DFT results

Ca3AlAs3 (Pnma) was studied in r2SCAN, where its average volume per atom equals 24.6 Å3/atom.
Within r2SCAN, half-Heusler TiFeSb is found to have an average volume per atom of 18.0 Å3/atom.
Cd15RhO8Te8 (C2, No. 5) was studied in r2SCAN, where its average volume per atom equals 23.5 Å3/atom.
Within PBEsol, Co2Si (Pnma) is found to have an average volume per atom of 10.2 Å3/atom. When it is measured, the volume is 10.89 Å³/atom (diffraction).
La2IrPd3Ge4 (P4mm, No. 99) was studied in r2SCAN, where its average volume per atom equals 19.3 Å3/atom.
BaAg3Te3 (Immm, No. 71) was studied in r2SCAN+rVV10, where its average volume per atom equals 29.9 Å3/atom.
Within r2SCAN+rVV10, YCrO3 (Pnma) is found to have an average volume per atom of 10.8 Å3/atom.
Within r2SCAN, Cd2TeSe (P-4m2) is found to have an average volume per atom of 31.9 Å3/atom.
Within r2SCAN+rVV10, BiSc6Se5 (C2/m) is found to have an average volume per atom of 21.2 Å3/atom.
MgGa2SiN4 (Pmn21) was studied in PBEsol, where its average volume per atom equals 11.0 Å3/atom.
Y7In3N2 (I4/mmm) was studied in r2SCAN+rVV10, where its average volume per atom equals 23.9 Å3/atom.
Within r2SCAN, V2Os3Al (P-3m1) is found to have an average volume per atom of 13.5 Å3/atom.